Calculated properties

compound & space group & case & theory & remark & result & measured \\
\hline
tetragonal gadolinium orthoniobate & I4$_1$/a, tetragonal & temperature: 300, grain: 20 & Boltzmann equation in PET-OMat, on a structure that the potential relaxed and DFT didn't & - & average lattice thermal conductivity at 300 K from the Boltzmann transport equation with a machine-learned potential 3.51 W/(m K); largest principal value of the lattice thermal conductivity tensor at 300 K (machine learning interatomic potential, phonon BTE) 4.06 W/(m K); phonon thermal conductivity κ$_{ph}$ in the direction where it is lowest, from the Boltzmann equation with an ML potential at 300 K 2.40 W/(m K); ratio of largest to smallest principal lattice thermal conductivity at 300 K from the phonon Boltzmann equation with a machine-learnt potential 1.69; average isotopically pure lattice thermal conductivity at 300 K (BTE, machine-learning potential) 3.51 W/(m K); mode-averaged relative phonon linewidth ⟨Γ/ω⟩ (MLFF + BTE, 300 K) 3.60 % & - \\
rhombohedral Ca$_2$AsI & R-3m, rhombohedral & temperature: 300 & Boltzmann equation in PET-MAD, on a structure that the potential relaxed and DFT didn't & - & average lattice thermal conductivity at 300 K from the Boltzmann transport equation with a machine-learned potential 1.98 W/(m K); largest principal value of the lattice thermal conductivity tensor at 300 K (machine learning interatomic potential, phonon BTE) 2.31 W/(m K); phonon thermal conductivity κ$_{ph}$ in the direction where it is lowest, from the Boltzmann equation with an ML potential at 300 K 1.34 W/(m K); ratio of largest to smallest principal lattice thermal conductivity at 300 K from the phonon Boltzmann equation with a machine-learnt potential 1.72; average isotopically pure lattice thermal conductivity at 300 K (BTE, machine-learning potential) 1.99 W/(m K); mode-averaged relative phonon linewidth ⟨Γ/ω⟩ (MLFF + BTE, 300 K) 2.17 % & - \\
AgAl2AsSe2 & I-4m2 & temperature: 300 & Boltzmann equation in PET-MAD, on a structure that the potential relaxed and DFT didn't & - & average lattice thermal conductivity at 300 K from the Boltzmann transport equation with a machine-learned potential 2.72 W/(m K); largest principal value of the lattice thermal conductivity tensor at 300 K (machine learning interatomic potential, phonon BTE) 3.38 W/(m K); phonon thermal conductivity κ$_{ph}$ in the direction where it is lowest, from the Boltzmann equation with an ML potential at 300 K 1.40 W/(m K); ratio of largest to smallest principal lattice thermal conductivity at 300 K from the phonon Boltzmann equation with a machine-learnt potential 2.42; average isotopically pure lattice thermal conductivity at 300 K (BTE, machine-learning potential) 2.74 W/(m K); mode-averaged relative phonon linewidth ⟨Γ/ω⟩ (MLFF + BTE, 300 K) 2.43 % & - \\
monoclinic GaAl$_2$P$_3$ & Cc, monoclinic & temperature: 300 & Boltzmann equation in PET-MAD, on a structure that the potential relaxed and DFT didn't & - & average lattice thermal conductivity at 300 K from the Boltzmann transport equation with a machine-learned potential 34.23 W/(m K); largest principal value of the lattice thermal conductivity tensor at 300 K (machine learning interatomic potential, phonon BTE) 38.17 W/(m K); phonon thermal conductivity κ$_{ph}$ in the direction where it is lowest, from the Boltzmann equation with an ML potential at 300 K 28.96 W/(m K); ratio of largest to smallest principal lattice thermal conductivity at 300 K from the phonon Boltzmann equation with a machine-learnt potential 1.32; average isotopically pure lattice thermal conductivity at 300 K (BTE, machine-learning potential) 34.98 W/(m K); mode-averaged relative phonon linewidth ⟨Γ/ω⟩ (MLFF + BTE, 300 K) 0.43 % & - \\
rhombohedral Mg$_2$GaCr$_3$S$_8$ & R-3m, rhombohedral & temperature: 300 & Boltzmann equation in PET-OMat, on a structure that the potential relaxed and DFT didn't & without scattering by spins & average lattice thermal conductivity at 300 K from the Boltzmann transport equation with a machine-learned potential 7.99 W/(m K); largest principal value of the lattice thermal conductivity tensor at 300 K (machine learning interatomic potential, phonon BTE) 8.38 W/(m K); phonon thermal conductivity κ$_{ph}$ in the direction where it is lowest, from the Boltzmann equation with an ML potential at 300 K 7.79 W/(m K); ratio of largest to smallest principal lattice thermal conductivity at 300 K from the phonon Boltzmann equation with a machine-learnt potential 1.08; average isotopically pure lattice thermal conductivity at 300 K (BTE, machine-learning potential) 8.07 W/(m K); BTE-calculated a-axis lattice thermal conductivity κ$_L$ at T = 300 K using a machine learning potential (MLP) 7.79 W/(m K) & - \\
GaGeO3 & P-31m & temperature: 300 & Boltzmann equation in PET-MAD, on a structure that the potential relaxed and DFT didn't & - & average lattice thermal conductivity at 300 K from the Boltzmann transport equation with a machine-learned potential 22.57 W/(m K); largest principal value of the lattice thermal conductivity tensor at 300 K (machine learning interatomic potential, phonon BTE) 26.20 W/(m K); phonon thermal conductivity κ$_{ph}$ in the direction where it is lowest, from the Boltzmann equation with an ML potential at 300 K 15.31 W/(m K); ratio of largest to smallest principal lattice thermal conductivity at 300 K from the phonon Boltzmann equation with a machine-learnt potential 1.71; average isotopically pure lattice thermal conductivity at 300 K (BTE, machine-learning potential) 23.02 W/(m K); mode-averaged relative phonon linewidth ⟨Γ/ω⟩ (MLFF + BTE, 300 K) 1.37 % & - \\
monoclinic dibismuth tetroxide & C2/c, monoclinic & temperature: 300, grain: 20 & Boltzmann equation in PET-MAD, on a structure that the potential relaxed and DFT didn't & - & average lattice thermal conductivity at 300 K from the Boltzmann transport equation with a machine-learned potential 4.62 W/(m K); largest principal value of the lattice thermal conductivity tensor at 300 K (machine learning interatomic potential, phonon BTE) 6.33 W/(m K); phonon thermal conductivity κ$_{ph}$ in the direction where it is lowest, from the Boltzmann equation with an ML potential at 300 K 3.43 W/(m K); ratio of largest to smallest principal lattice thermal conductivity at 300 K from the phonon Boltzmann equation with a machine-learnt potential 1.84; average isotopically pure lattice thermal conductivity at 300 K (BTE, machine-learning potential) 4.62 W/(m K); mode-averaged relative phonon linewidth ⟨Γ/ω⟩ (MLFF + BTE, 300 K) 2.11 % & - \\
cubic mercury ferrite & Fd-3m, cubic & temperature: 300 & Boltzmann equation in PET-OMat, on a structure that the potential relaxed and DFT didn't & without scattering by spins & average lattice thermal conductivity at 300 K from the Boltzmann transport equation with a machine-learned potential 3.27 W/(m K); largest principal value of the lattice thermal conductivity tensor at 300 K (machine learning interatomic potential, phonon BTE) 3.27 W/(m K); phonon thermal conductivity κ$_{ph}$ in the direction where it is lowest, from the Boltzmann equation with an ML potential at 300 K 3.27 W/(m K); ratio of largest to smallest principal lattice thermal conductivity at 300 K from the phonon Boltzmann equation with a machine-learnt potential 1.00; average isotopically pure lattice thermal conductivity at 300 K (BTE, machine-learning potential) 3.31 W/(m K); BTE-calculated a-axis lattice thermal conductivity κ$_L$ at T = 300 K using a machine learning potential (MLP) 3.27 W/(m K) & - \\
rhombohedral ZnPS$_3$ & R-3, rhombohedral & temperature: 300 & Boltzmann equation in PET-MAD, on a structure that the potential relaxed and DFT didn't & - & average lattice thermal conductivity at 300 K from the Boltzmann transport equation with a machine-learned potential 1.15 W/(m K); average isotopically pure lattice thermal conductivity at 300 K (BTE, machine-learning potential) 1.16 W/(m K); mode-averaged relative phonon linewidth ⟨Γ/ω⟩ (MLFF + BTE, 300 K) 6.98 %; wave-like tunneling fraction of κ$_L$ at 300 K from the Boltzmann transport equation with a machine learning potential 17.74 %; τ$_{4ph}$⁻¹/τ$_{tot}$⁻¹ for heat-carrying phonons at T = 300 K (machine-learned potential, Boltzmann equation) 9.3 %; phonon mean free path at 50% cumulative lattice thermal conductivity at 300 K (BTE, machine-learning potential) 11.0 nm & - \\
tetragonal ZnCo$_3$Fe$_8$O$_{16}$ & P-4m2, tetragonal & temperature: 300 & Boltzmann equation in PET-OMat, on a structure that the potential relaxed and DFT didn't & without scattering by spins & average lattice thermal conductivity at 300 K from the Boltzmann transport equation with a machine-learned potential 19.36 W/(m K); largest principal value of the lattice thermal conductivity tensor at 300 K (machine learning interatomic potential, phonon BTE) 20.93 W/(m K); phonon thermal conductivity κ$_{ph}$ in the direction where it is lowest, from the Boltzmann equation with an ML potential at 300 K 18.58 W/(m K); ratio of largest to smallest principal lattice thermal conductivity at 300 K from the phonon Boltzmann equation with a machine-learnt potential 1.13; average isotopically pure lattice thermal conductivity at 300 K (BTE, machine-learning potential) 19.48 W/(m K); BTE-calculated a-axis lattice thermal conductivity κ$_L$ at T = 300 K using a machine learning potential (MLP) 18.58 W/(m K) & - \\
NaLi3Sn3O8 & R-3m & temperature: 300 & Boltzmann equation in PET-MAD, on a structure that the potential relaxed and DFT didn't & - & average lattice thermal conductivity at 300 K from the Boltzmann transport equation with a machine-learned potential 2.61 W/(m K); largest principal value of the lattice thermal conductivity tensor at 300 K (machine learning interatomic potential, phonon BTE) 2.82 W/(m K); phonon thermal conductivity κ$_{ph}$ in the direction where it is lowest, from the Boltzmann equation with an ML potential at 300 K 2.20 W/(m K); ratio of largest to smallest principal lattice thermal conductivity at 300 K from the phonon Boltzmann equation with a machine-learnt potential 1.29; average isotopically pure lattice thermal conductivity at 300 K (BTE, machine-learning potential) 2.63 W/(m K); mode-averaged relative phonon linewidth ⟨Γ/ω⟩ (MLFF + BTE, 300 K) 7.33 % & - \\
Sc6WO12 & R-3 & temperature: 300 & Boltzmann equation in PET-MAD, on a structure that the potential relaxed and DFT didn't & - & average lattice thermal conductivity at 300 K from the Boltzmann transport equation with a machine-learned potential 5.23 W/(m K); largest principal value of the lattice thermal conductivity tensor at 300 K (machine learning interatomic potential, phonon BTE) 6.70 W/(m K); phonon thermal conductivity κ$_{ph}$ in the direction where it is lowest, from the Boltzmann equation with an ML potential at 300 K 4.49 W/(m K); ratio of largest to smallest principal lattice thermal conductivity at 300 K from the phonon Boltzmann equation with a machine-learnt potential 1.49; average isotopically pure lattice thermal conductivity at 300 K (BTE, machine-learning potential) 5.23 W/(m K); mode-averaged relative phonon linewidth ⟨Γ/ω⟩ (MLFF + BTE, 300 K) 2.69 % & - \\
trigonal Hf$_2$N$_2$S & P-3m1, trigonal & temperature: 300 & Boltzmann equation in PET-MAD, on a structure that the potential relaxed and DFT didn't & - & average lattice thermal conductivity at 300 K from the Boltzmann transport equation with a machine-learned potential 12.06 W/(m K); largest principal value of the lattice thermal conductivity tensor at 300 K (machine learning interatomic potential, phonon BTE) 14.11 W/(m K); phonon thermal conductivity κ$_{ph}$ in the direction where it is lowest, from the Boltzmann equation with an ML potential at 300 K 7.96 W/(m K); ratio of largest to smallest principal lattice thermal conductivity at 300 K from the phonon Boltzmann equation with a machine-learnt potential 1.77; average isotopically pure lattice thermal conductivity at 300 K (BTE, machine-learning potential) 12.18 W/(m K); mode-averaged relative phonon linewidth ⟨Γ/ω⟩ (MLFF + BTE, 300 K) 1.05 % & - \\
cubic zinc gallium oxide & Fd-3m, cubic & temperature: 300 & Boltzmann equation in PET-OMat, on a structure that the potential relaxed and DFT didn't & - & average lattice thermal conductivity at 300 K from the Boltzmann transport equation with a machine-learned potential 18.53 W/(m K); largest principal value of the lattice thermal conductivity tensor at 300 K (machine learning interatomic potential, phonon BTE) 18.53 W/(m K); phonon thermal conductivity κ$_{ph}$ in the direction where it is lowest, from the Boltzmann equation with an ML potential at 300 K 18.53 W/(m K); ratio of largest to smallest principal lattice thermal conductivity at 300 K from the phonon Boltzmann equation with a machine-learnt potential 1.00; average isotopically pure lattice thermal conductivity at 300 K (BTE, machine-learning potential) 18.78 W/(m K); mode-averaged relative phonon linewidth ⟨Γ/ω⟩ (MLFF + BTE, 300 K) 1.70 % & thermal conductivity 19.46 W/(m K) (polycrystal, 295 K) \\
Cs2ZnSnTe4 & I-42m & temperature: 300, grain: 20 & Boltzmann equation in PET-MAD, on a structure that the potential relaxed and DFT didn't & - & average lattice thermal conductivity at 300 K from the Boltzmann transport equation with a machine-learned potential 1.00 W/(m K); largest principal value of the lattice thermal conductivity tensor at 300 K (machine learning interatomic potential, phonon BTE) 1.74 W/(m K); phonon thermal conductivity κ$_{ph}$ in the direction where it is lowest, from the Boltzmann equation with an ML potential at 300 K 0.63 W/(m K); ratio of largest to smallest principal lattice thermal conductivity at 300 K from the phonon Boltzmann equation with a machine-learnt potential 2.78; average isotopically pure lattice thermal conductivity at 300 K (BTE, machine-learning potential) 1.01 W/(m K); mode-averaged relative phonon linewidth ⟨Γ/ω⟩ (MLFF + BTE, 300 K) 2.60 % & - \\
tetragonal silver aluminum ditelluride & I-42d, tetragonal & temperature: 300 & Boltzmann equation in PET-MAD, on a structure that the potential relaxed and DFT didn't & - & average lattice thermal conductivity at 300 K from the Boltzmann transport equation with a machine-learned potential 2.34 W/(m K); largest principal value of the lattice thermal conductivity tensor at 300 K (machine learning interatomic potential, phonon BTE) 2.39 W/(m K); phonon thermal conductivity κ$_{ph}$ in the direction where it is lowest, from the Boltzmann equation with an ML potential at 300 K 2.24 W/(m K); ratio of largest to smallest principal lattice thermal conductivity at 300 K from the phonon Boltzmann equation with a machine-learnt potential 1.07; average isotopically pure lattice thermal conductivity at 300 K (BTE, machine-learning potential) 2.35 W/(m K); mode-averaged relative phonon linewidth ⟨Γ/ω⟩ (MLFF + BTE, 300 K) 1.81 % & - \\
monoclinic AgCdInPo$_3$ & Cm, monoclinic & temperature: 300 & Boltzmann equation in PET-MAD, on a structure that the potential relaxed and DFT didn't & without scattering by electrons; metallic, and in good metals electrons carry most of the heat; the lattice part leaves out scattering by electrons, so may be too high & average lattice thermal conductivity at 300 K from the Boltzmann transport equation with a machine-learned potential 1.84 W/(m K); largest principal value of the lattice thermal conductivity tensor at 300 K (machine learning interatomic potential, phonon BTE) 1.98 W/(m K); phonon thermal conductivity κ$_{ph}$ in the direction where it is lowest, from the Boltzmann equation with an ML potential at 300 K 1.74 W/(m K); ratio of largest to smallest principal lattice thermal conductivity at 300 K from the phonon Boltzmann equation with a machine-learnt potential 1.13; average isotopically pure lattice thermal conductivity at 300 K (BTE, machine-learning potential) 1.84 W/(m K); BTE-calculated a-axis lattice thermal conductivity κ$_L$ at T = 300 K using a machine learning potential (MLP) 1.93 W/(m K) & - \\
monoclinic LiO$_2$H$_3$ & C2/m, monoclinic & temperature: 300 & Boltzmann equation in PET-MAD, on a structure that the potential relaxed and DFT didn't & - & average lattice thermal conductivity at 300 K from the Boltzmann transport equation with a machine-learned potential 6.01 W/(m K); largest principal value of the lattice thermal conductivity tensor at 300 K (machine learning interatomic potential, phonon BTE) 7.53 W/(m K); average isotopically pure lattice thermal conductivity at 300 K (BTE, machine-learning potential) 6.02 W/(m K); mode-averaged relative phonon linewidth ⟨Γ/ω⟩ (MLFF + BTE, 300 K) 6.80 %; wave-like tunneling fraction of κ$_L$ at 300 K from the Boltzmann transport equation with a machine learning potential 17.00 %; τ$_{4ph}$⁻¹/τ$_{tot}$⁻¹ for heat-carrying phonons at T = 300 K (machine-learned potential, Boltzmann equation) 20.0 % & - \\
MgCO3 & R-3c & temperature: 300 & Boltzmann equation in PET-OMat, on a structure that the potential relaxed and DFT didn't & - & average lattice thermal conductivity at 300 K from the Boltzmann transport equation with a machine-learned potential 14.77 W/(m K); largest principal value of the lattice thermal conductivity tensor at 300 K (machine learning interatomic potential, phonon BTE) 14.86 W/(m K); phonon thermal conductivity κ$_{ph}$ in the direction where it is lowest, from the Boltzmann equation with an ML potential at 300 K 14.72 W/(m K); ratio of largest to smallest principal lattice thermal conductivity at 300 K from the phonon Boltzmann equation with a machine-learnt potential 1.01; average isotopically pure lattice thermal conductivity at 300 K (BTE, machine-learning potential) 15.13 W/(m K); mode-averaged relative phonon linewidth ⟨Γ/ω⟩ (MLFF + BTE, 300 K) 1.09 % & thermal conductivity 5.84 W/(m K) (magnesite, 293 K) \\
Na$_6$MgCl$_8$ Suzuki phase & - & temperature: 300 & Boltzmann equation in PET-MAD, on a structure that the potential relaxed and DFT didn't & - & average lattice thermal conductivity at 300 K from the Boltzmann transport equation with a machine-learned potential 1.41 W/(m K); largest principal value of the lattice thermal conductivity tensor at 300 K (machine learning interatomic potential, phonon BTE) 1.41 W/(m K); phonon thermal conductivity κ$_{ph}$ in the direction where it is lowest, from the Boltzmann equation with an ML potential at 300 K 1.41 W/(m K); ratio of largest to smallest principal lattice thermal conductivity at 300 K from the phonon Boltzmann equation with a machine-learnt potential 1.00; average isotopically pure lattice thermal conductivity at 300 K (BTE, machine-learning potential) 1.42 W/(m K); mode-averaged relative phonon linewidth ⟨Γ/ω⟩ (MLFF + BTE, 300 K) 5.21 % & - \\
stannite Cu$_2$CdSiTe$_4$ & I-42m, tetragonal & temperature: 300 & Boltzmann equation in PET-MAD, on a structure that the potential relaxed and DFT didn't & - & average lattice thermal conductivity at 300 K from the Boltzmann transport equation with a machine-learned potential 5.33 W/(m K); largest principal value of the lattice thermal conductivity tensor at 300 K (machine learning interatomic potential, phonon BTE) 5.53 W/(m K); phonon thermal conductivity κ$_{ph}$ in the direction where it is lowest, from the Boltzmann equation with an ML potential at 300 K 4.95 W/(m K); ratio of largest to smallest principal lattice thermal conductivity at 300 K from the phonon Boltzmann equation with a machine-learnt potential 1.12; average isotopically pure lattice thermal conductivity at 300 K (BTE, machine-learning potential) 5.42 W/(m K); mode-averaged relative phonon linewidth ⟨Γ/ω⟩ (MLFF + BTE, 300 K) 1.33 % & - \\
MgInF5 & C2/c & temperature: 300 & Boltzmann equation in PET-MAD, on a structure that the potential relaxed and DFT didn't & - & average lattice thermal conductivity at 300 K from the Boltzmann transport equation with a machine-learned potential 3.01 W/(m K); largest principal value of the lattice thermal conductivity tensor at 300 K (machine learning interatomic potential, phonon BTE) 4.34 W/(m K); phonon thermal conductivity κ$_{ph}$ in the direction where it is lowest, from the Boltzmann equation with an ML potential at 300 K 2.16 W/(m K); ratio of largest to smallest principal lattice thermal conductivity at 300 K from the phonon Boltzmann equation with a machine-learnt potential 2.00; average isotopically pure lattice thermal conductivity at 300 K (BTE, machine-learning potential) 3.02 W/(m K); mode-averaged relative phonon linewidth ⟨Γ/ω⟩ (MLFF + BTE, 300 K) 4.59 % & - \\
Cd2TeSe & I-42d & temperature: 300 & Boltzmann equation in PET-MAD, on a structure that the potential relaxed and DFT didn't & - & average lattice thermal conductivity at 300 K from the Boltzmann transport equation with a machine-learned potential 4.37 W/(m K); largest principal value of the lattice thermal conductivity tensor at 300 K (machine learning interatomic potential, phonon BTE) 4.41 W/(m K); phonon thermal conductivity κ$_{ph}$ in the direction where it is lowest, from the Boltzmann equation with an ML potential at 300 K 4.28 W/(m K); ratio of largest to smallest principal lattice thermal conductivity at 300 K from the phonon Boltzmann equation with a machine-learnt potential 1.03; average isotopically pure lattice thermal conductivity at 300 K (BTE, machine-learning potential) 4.40 W/(m K); mode-averaged relative phonon linewidth ⟨Γ/ω⟩ (MLFF + BTE, 300 K) 3.00 % & - \\
rhombohedral ordered Mg$_{0.5}$Hg$_{0.5}$Te & R3m, rhombohedral & temperature: 300 & Boltzmann equation in PET-MAD, on a structure that the potential relaxed and DFT didn't & - & average lattice thermal conductivity at 300 K from the Boltzmann transport equation with a machine-learned potential 2.41 W/(m K); largest principal value of the lattice thermal conductivity tensor at 300 K (machine learning interatomic potential, phonon BTE) 2.59 W/(m K); phonon thermal conductivity κ$_{ph}$ in the direction where it is lowest, from the Boltzmann equation with an ML potential at 300 K 2.04 W/(m K); ratio of largest to smallest principal lattice thermal conductivity at 300 K from the phonon Boltzmann equation with a machine-learnt potential 1.27; average isotopically pure lattice thermal conductivity at 300 K (BTE, machine-learning potential) 2.43 W/(m K); mode-averaged relative phonon linewidth ⟨Γ/ω⟩ (MLFF + BTE, 300 K) 3.78 % & - \\